Simulation summary

LiSbTe2 (space group R-3m), (11-20) surface, 4.3 Å film; PBEsol; E_vac − E_CBM: 3.51 eV
In2AlSb3 (space group I-4m2); PET-OMat-S (machine-learned potential); cell volume per atom: 34.3 Å3/atom
LiAlH4 (space group Cmm2), neutral H vacancy (site 1 of 2), under +0.75% of biaxial strain in the (110) plane, 48-atom cell, from the pure elements; PBE (remark: doubtful: it includes the strain energy of another functional's geometry); formation energy: 1.07 eV
BO2N (space group Pmm2); PBE+D3(BJ); cell volume per atom: 8.8 Å3/atom
PbSe (space group Cmcm), sheet, 3 layers; r2SCAN+rVV10; computed energy gap: 1.32 eV; vs lab value: bulk PbSe (Fm-3m): band gap = 0.27 eV (powder, diffuse reflectance)
(001)-oriented Pd surface, 11.7-Å-thick slab; r2SCAN; electron work function: 5.11 eV; vs lab value: Pd (fcc, Fm-3m): work function = 5.12 eV
(0001)-oriented Rh2O3 surface (space group R-3c), 6.9-Å-thick slab; PBEsol; γ_surf: 1.46 J/m²
Li2TaNbO6 (space group R3); LDA (remark: doubtful: it includes the strain energy of another functional's geometry); energy of mixing ΔE_mix (reference states: LiNbO3 and LiTaO3, both in space group R3c): 2.043 meV atom⁻¹
LaNiBN (space group P4/nmm), Fe_Ni, 1 in every 8 substituted; SevenNet-0 (machine-learned potential); energy of substitution: 0.56 eV
CoAgAl2, thin (110)-oriented layer, ca. 8 Å thick, in the ordered crystal's own setting; WC; net magnetic moment μ: 0.02 Bohr magnetons per atom
AlBAs2 (space group R3m), C_As (next to 1 B), 1 in every 14 substituted; optB86b-vdW; computed widest band gap in the vicinity of the Fermi level: 0.521 eV; computed occupied-unoccupied gap: 0.000 eV
Hf4TaS6Te4 (space group P-3m1), I_Te (site 2 of 2), 1 in every 16 substituted; MACE-MPA-0 (machine-learned potential) (remark: doubtful: it includes the strain energy of another functional's geometry); energy of substitution: -0.27 eV
Sc2O2S (space group P6_3/mmc); HSE06; computed widest band gap in the vicinity of the Fermi level: 3.259 eV; computed occupied-unoccupied gap: 3.259 eV
(100)-oriented LaSH surface (space group P4/nmm), 4.1-Å-thick slab; PBE; computed lowest direct bandgap: 2.765 eV
delta-MoN (space group P6_3mc), O_i×, 32-atom supercell; r2SCAN; D(E) averaged from about 0.4 eV below to about 0.4 eV above EF: 0.398 states/eV per atom
(11-20)-oriented SrCuSb surface (space group P6_3/mmc), 6.7-Å-thick slab; r2SCAN (remark: doubtful: it includes the strain energy of another functional's geometry); γ_surf: 0.90 J/m²
HfSnO4 (space group Cmmm); PBE; formation energy per atom: -2.51 eV per atom
(100)-oriented Si3CGe2 surface (space group Imm2), 5.4-Å-thick slab; PBE; D(E) averaged from about 0.2 eV below to about 0.2 eV above EF: 0.387 states/eV per atom
InAlTe2 (space group P-6m2); HSE06@PBE; computed energy gap: 1.00 eV
Ti2N (space group I41/amd), (001) surface, 8.7 Å film; LDA; γ_surf: 2.32 J/m²
Li4GeO4 (space group Cmcm); PBE; unit cell dimension a: 7.857 Å; unit cell dimension b: 7.397 Å; lattice parameter c: 6.111 Å; density ρ: 3.074 g/cm³; mean distance to the closest neighbouring atom: 1.862 Å; mean nearest-neighbour (NN) distance of oxygen for a coordination number of 5: 1.951 Å; vs lab value: a = 7.76, b = 7.36, c = 6.05 Å (diffraction, on the paper's own axes)
1T-HfS2, ultrathin sheet, 1L nanosheet; PBE+D3(BJ); ionization energy: 6.33 eV
AlInGa4P4As2 (space group Cm); r2SCAN (remark: doubtful: it includes the strain energy of another functional's geometry); formation energy per atom: -0.50 eV per atom
chalcopyrite CuInSe2, Cu_i×, relative to the pure elements, supercell of 32 atoms; LDA (remark: doubtful: it includes the strain energy of another functional's geometry); formation energy: 1.34 eV